Calculated properties

We ran WC on In3Al2P5 in P4/mmm and found that its computed VBM–CBM gap is 0.0 eV. As measured, In3Al2P5 (alloy, P63mc) has a band gap of 2.23 eV (nanostructure, 300 K, photoluminescence).
When CdO in P3m1 is calculated with r2SCAN meta-GGA, the energy at which optical absorption first reaches 10 per micrometre is 1.778 eV, the R(589 nm) is 13.75 %, the refractive index at a wavelength of 589 nm is 1.984, the optical constant k at λ = 589 nm is 0.544, the refractive index at a wavelength of 193 nm is 1.721 and the optical constant k at λ = 193 nm is 0.584. As measured, CdO (Fm-3m) has a refractive index of 2.49 (at 671 nm, lithium light).
We ran DFT (PBEsol) on Li$_{2}$NbVS$_{4}$ in P$\bar{6}$m2 and found that its lowest ω$_{opt}$(Γ) (< 0 if imaginary) is 66.03 cm⁻¹.
When C$_{6}$H$_{8}$B$_{2}$O$_{4}$ in P$\bar{1}$ (-1.2% (010) biaxial strain) is calculated with N12-SX, the conduction-band effective mass is 1.88 m0.
When Sr$_{4}$BiBr$_{5}$ in C2/m is calculated with HSE06 hybrid DFT, the computed VBM–CBM gap is 1.9 eV.
When In3GaTe3Se in Cm (-0.75% uniaxial strain along [010]) is calculated with DFT (PBEsol), the mean density of states in a window of roughly ±0.2 eV centred on E$_{F}$ is 0.422 states/eV per atom, the E$_{strain}$ is 0.214 meV atom⁻¹ and the σ$_{uniaxial}$ (tensile > 0) is -0.318 GPa.
When Fe$_{4}$Ir$_{2}$GaSn in P$\bar{4}$m2 (cell parameters taken from Fe$_{4}$Ir$_{2}$GaGe) is calculated with vdW-DF-cx, the mean density of states in a window of roughly ±0.2 eV centred on E$_{F}$ is 0.532 states/eV per atom, the spin polarization near the Fermi level is -29.17 % and the maximum local spin moment is 2.791 μ_B.
We ran HSE06 hybrid DFT on CaAl$_{2}$S$_{4}$ in I422 ([100] axis strained by +1.6%, remaining dimensions unchanged) and found that its computed VBM–CBM gap is 4.6 eV. When CaAl2S4 (Fddd) is measured, the optical gap is 4.83 eV (at 13 K, by optical absorption, on a single crystal).
When Au$_{4}$In$_{3}$Sb in Cmmm is calculated with PET-OMat-S (machine-learned potential) (remark: without LO-TO splitting), the highest optical phonon frequency at Γ is 130 cm⁻¹.
We ran DSH on β-CuCNS in R3m ([11$\bar{2}$0] axis strained by +1.6%, remaining dimensions unchanged) and found that its computed VBM–CBM gap is 4.7 eV. When CuCNS (β, R3m) is measured, the optical gap is 3.6 eV (p-type, absorption edge at 345 nm, diffuse reflectance).
When Li$_{3}$PSSe$_{3}$ in Cm is calculated with PET-OMAD-S (machine-learned potential), the average volume per atom is 22 Å³ per atom.
When Ni2Cu2In5Bi in P3m1 is calculated with r2SCAN meta-GGA, the average volume per atom is 19 Å³ per atom.
When C$_{4}$H$_{5}$NO$_{3}$ in P2$_{1}$2$_{1}$2$_{1}$ (pressure: 1 GPa) is calculated with r2SCAN+rVV10 (remark: doubtful), the conduction-band effective mass is 6.61 m0.
We ran r2SCAN meta-GGA on HfZrRuCo in F-43m and found that its mean density of states in a window of roughly ±0.2 eV centred on E$_{F}$ is 0.407 states/eV per atom, its Fermi-surface average of v$_{F}$ is 4.477 10⁵ m/s, its spin polarization near the Fermi level is 56.18 %, its Voigt–Reuss–Hill shear modulus is 76.72 GPa, its VRH Young's modulus is 199.8 GPa and its elastic tensor component C$_{11}$ is 277.3 GPa.
We ran DFT (PBEsol) on LaPtAl in C2/m (remark: without LO-TO splitting) and found that its highest optical phonon frequency at Γ is 324 cm⁻¹.
When Sr$_{2}$ScAgO$_{6}$ in Fm$\bar{3}$m is calculated with r2SCAN meta-GGA, the formation energy from the elements is -2.2 eV atom⁻¹.